Simulation summary

compound  space group  case  functional  remark  result  experiment
NbAs2  C2/m  -  PBEsol  -  shear modulus (Hill average) 97.57 GPa; Young's modulus (Hill average) 237.3 GPa; Poisson's ratio (Hill average) 0.216; longitudinal speed of sound in a polycrystal 5.959 km/s; transverse speed of sound in a polycrystal 3.587 km/s; elastic Debye temperature 453.0 K  -
B1 MgS  -  -  PET-OMat-S (machine-learned potential)  -  volume 17.8 Å³ per atom  volume = 17.61 Å³/atom (diffraction)
fluorite-type SnO2  Fm-3m  -  PBE  -  density of states within about 0.2 eV of the Fermi level 0.010 states/eV per atom; energy relative to the rutile structure 258.5 meV/atom  -
zinc-blende ZnSe  F-43m  +2% biaxial strain in the (111) plane  PBE  -  computed band gap 0.90 eV  unstrained ZnSe (zincblende, F-43m): band gap = 2.71 eV (300 K)
α-GeTe  R3m  +3% biaxial strain in the (11-20) plane  CHGNet 0.3.0 (machine-learned potential)  doubtful  lowest optical phonon at the zone centre (negative if imaginary) 53.41 cm⁻¹  -
Sc2GaAlN4  R3m  on the lattice of Sc2InAlN4  PBEsol  -  computed band gap 0.75 eV  -
InB3N4  P-43m  +0.75% biaxial strain in the (001) plane  r2SCAN  -  electron effective mass 0.84 electron masses  -
BaGaSnH  P3m1  -  PBEsol  -  volume 23.3 Å³ per atom  -